Computed values

PBE+D3 gives a two-dimensional structure of tetragonal silver iodide (layer number N = 1) a conduction band minimum below the vacuum level of 3.48 eV. PBE predicts that the (11-20) face of Al<sub>5</sub>P<sub>3</sub>Sb<sub>2</sub> (R3m) (8.2-Å-thick slab) has an ionization potential of 5.12 eV. PBEsol predicts that a neutral carbon vacancy (V<sub>C</sub>) in GeSi<sub>4</sub>C (P3m1) (24-atom supercell) has a DOS near E<sub>F</sub> (about ±0.4 eV) of 0.190 states/eV per atom. LDA predicts that the (0 1 0) face of Pt<sub>2</sub>GeSi (P2<sub>1</sub>/m) (3.7-Å-thick slab) has a DOS near E<sub>F</sub> (about ±0.2 eV) of 0.644 states/eV per atom. r2SCAN predicts that a neutral gallium vacancy (V<sub>Ga</sub>) (site 4 of 5) in AlGa<sub>5</sub>As<sub>4</sub>Sb<sub>2</sub> (P1) (24-atom supercell) has a mean radial displacement of the defect's first coordination shell (positive outward) of -0.080 angstrom and a maximum change in position of a host atom of 0.111 angstrom. r²SCAN+D3(BJ) gives Al substituting for V in MoVS4 (P-6m2) (1 in 4) a DOS near E<sub>F</sub> (about ±0.4 eV) of 0.295 states/eV per atom, a spin polarization near E<sub>F</sub> of 41.26 %, a total spin moment m<sub>s</sub> of the cell of 2.594 μ_B and a largest local magnetic moment (spin contribution) of 0.918 μ_B. HSE06 gives the (010) surface of CdBiO2Br (P21/m) (4.2 Å film) a conduction band minimum below the vacuum level of 3.24 eV. PET-OMat-S (machine-learned potential) gives L10 AuAg (P4/mmm) a ΔE<sub>mix</sub> vs. Fm-3m Au and Fm-3m Ag of -73.76 meV atom⁻¹. HSE06@PBE gives the (0 1 0) face of GeSnO<sub>4</sub> (Cmmm) (10.0-Å-thick slab) a calculated E<sub>g</sub> of 2.54 eV. PBEsol gives the (0 0 1) face of beta-molybdenum digermanide (8.2-Å-thick slab) a vacuum work function of 4.46 eV. HSEsol gives the (1 1 0) face of HfTiO<sub>4</sub> (hafnium titanate) (I4<sub>1</sub>md) (7.1-Å-thick slab) a conduction band minimum below the vacuum level of 4.59 eV. PBEsol predicts that the (1 0 0) face of CoMnEuAs<sub>2</sub> (I-4m2) (5.9-Å-thick slab) has a γ<sub>surf</sub> of 1.54 J m-2. LDA predicts that a cadmium substitutional on indium (Cd<sub>In</sub>) (next to 3 N) in GaIn<sub>3</sub>N<sub>3</sub>As (Pm) (8.33% Cd-doped) (remark: doubtful: the cells may differ in a second way, such as a distortion that only some of them made, so their differences needn't come from the stated change) has a DOS near E<sub>F</sub> (about ±0.4 eV) of 0.099 states/eV per atom. RPBE predicts that Sb substituting for Ge (site 1 of 2) in Ge3Si3N8 (C2) (1 in 6) (remark: doubtful: it includes the strain energy of another functional's geometry) has a substitutional energy of 3.37 eV. In the lab, Cu3TaTe4 (P-43m) shows a = 5.93 Å (X-ray diffraction). PBEsol predicts that sulvanite-type copper tantalum telluride has a lattice parameter a of 5.862 angstrom, a mass density of 7.269 g/cm3, a mean nearest-neighbor separation of 2.587 angstrom and a mean separation ⟨d⟩ between tellurium and its 4 closest neighbors of 2.596 angstrom. PBEsol predicts that the (1 1 0) face of LiNaCl<sub>2</sub> (P4/mmm) (10.7-Å-thick slab) has a calculated E<sub>g</sub> of 5.35 eV.